Simulation summary

[TM] VMnRuCo [F-43m] (remark: doubtful: it includes the strain energy of another functional's geometry): heat of formation = -0.14 eV/atom
[r2SCAN] CaSn2S5 [P-1], (010) surface, 12.8 Å thick layer: CBM depth below vacuum = 5.08 eV
[r2SCAN] MgCd3Hg3S7 [Cm]: length of lattice vector a = 18.08 Å, lattice parameter b = 4.155 Å, lattice parameter c = 10.14 Å, lattice angle β of the conventional cell = 112.0 °
[LDA] ordered Ga0.2Al0.8As0.4Sb0.6 [I-4m2], (100) surface, 4.2 Å thick layer (remark: doubtful: it includes the strain energy of another functional's geometry): surface formation energy = 0.62 J/m2
[HSE12s] IrRh3 [Pm-3m], (111) surface, 10.9 Å film: work function φ = 5.04 eV
[PBEsol] Mg6La2Ge3 [P-62m], (10-10) surface, 21.3 Å thick layer: work function φ = 3.82 eV
[r²SCAN+SOC] ordered PdIn0.75Al0.25 [P4/mmm], cadmium atom occupying an indium lattice site (next to 1 Al, 5 In and 8 Pd), substituted fraction x = 1/12: mean density of states in a window of roughly ±0.4 eV centred on EF = 0.299 states/eV per atom
[r2SCAN] CaAuAl4Ge2 [R-3m], neutral C interstitial, 32-atom cell, from the pure elements: defect formation energy = 3.03 eV
[DD-RSH-CAM] Y2LuScO6 [P-6m2], neutral native yttrium interstitial, 30 atoms/cell (remark: doubtful: the moment doesn't fit the electron count, so bands are partly filled on this k-mesh): calculated widest gap in the density of states around EF = 3.655 eV, calculated E_gap (HOMO-LUMO) = 0.000 eV, total magnetic moment per cell = 0.500 μB, largest atomic spin magnetic moment = 0.101 μB
[PBEsol] Ga3Al3P4As2 [P3m1], neutral missing phosphorus atom (site 1 of 4), 48-atom simulation cell, with respect to the elemental phases: defect formation energy = 3.14 eV
[PBEsol] Ba3Ta2TiO9 [P-3m1], neutral missing tantalum atom, 45 atoms/cell: mean density of states in a window of roughly ±0.4 eV centred on EF = 0.139 states/eV per atom
[MACE-MPA-0 (machine-learned potential)] YScGa [P4/nmm], neutral Ga-on-Sc antisite, 24-atom cell, from the pure elements: defect formation energy = -0.49 eV
[r²SCAN+SOC] MgLaSi2 [I4_1/amd], (110) surface, 7.6 Å thick layer (remark: doubtful: it includes the strain energy of another functional's geometry): surface formation energy = 1.07 J/m2
[vdW-DF-cx] NiCu4, (110)-oriented film, thickness ≈ 8 Å, indexed as {210} in the underlying cubic cell, Ir substituted for the outermost Cu: work function φ = 4.68 eV
[HSE06] BaSr2Zn4 [Immm], (100) surface, 6.6 Å thick layer: work function φ = 2.93 eV
[PET-OMat-S (machine-learned potential)] Ca3FeO4 [Pm-3m]: K0 = 108 GPa
[r²SCAN+rVV10] VMo2TaS8 [Imm2], neutral tantalum-on-molybdenum antisite defect, 24 atoms/cell: mean density of states in a window of roughly ±0.4 eV centred on EF = 0.259 states/eV per atom, spin polarization near the Fermi level = -17.46 %, total magnetic moment per cell = 3.867 μB, largest atomic spin magnetic moment = 1.251 μB
[N12] FeCoHfSi2 [I-4m2], neutral missing iron atom, 25-atom simulation cell, with respect to the elemental phases (remark: doubtful: it includes the strain energy of another functional's geometry): defect formation energy = 1.77 eV
[rev-vdW-DF2] TiSn2S2TeSe3 [Cm]: heat of formation = -0.57 eV/atom
[rev-vdW-DF2] NaN3 [R-3m], (10-10) surface, 5.3 Å thick layer: calculated smallest direct gap = 1.562 eV
[r2SCAN] Bi3InTe6 [Cmc21], (110) surface, 9.6 Å film: surface formation energy = -0.01 J/m2
[AM05] Zn2Cd4S5Se [P1]: mean atomic volume = 23.7 Å³ per atom
[HSE06] Ba2VS4 [I4/mmm], (100) surface, 11.5 Å film: work function φ = 4.65 eV
[HSE12s] Y3Co2Sn3 [C2/m], (010) surface, 6.5 Å thick layer (remark: doubtful: it includes the strain energy of another functional's geometry): surface formation energy = 1.56 J/m2
[HSE06] Ba2Ti2O5 [P4/mmm]: mean density of states in a window of roughly ±0.4 eV centred on EF = 0.261 states/eV per atom
[r2SCAN] Ti2IrRhCo2Al2 [P-4m2]: mean density of states in a window of roughly ±0.4 eV centred on EF = 0.306 states/eV per atom, spin polarization near the Fermi level = 95.76 %, largest atomic spin magnetic moment = 1.284 μB
[HSE06] Ag2SnSe3 [Cmc2_1], (010) surface, 11.0 Å thick layer: CBM depth below vacuum = 4.57 eV
[GAM] ordered Mg0.25Zn0.75Te [P3m1], (11-20) surface, 6.5 Å thick layer: calculated smallest direct gap = 2.194 eV; vs observed: bulk Mg0.25Zn0.75Te (alloy, F-43m): band gap 2.4 eV (UV-vis-NIR transmittance)
[OFR2] ScZr4In5 [P4/mmm], neutral interstitial carbon, 40-atom simulation cell, with respect to the elemental phases (remark: doubtful: it includes the strain energy of another functional's geometry): defect formation energy = 0.00 eV
[rev-vdW-DF2] CdHg3O4 [Pm]: effective mass of electrons = 1.07 m0
[HSE06] SnSi3C2Ge2 [Fmm2], (110) surface, 12.3 Å film: CBM depth below vacuum = 4.34 eV
[r²SCAN+rVV10] InGa2AlSb4 [P-42m], Ni substituting for Ga, 1 in 8: energy of substitution = 1.58 eV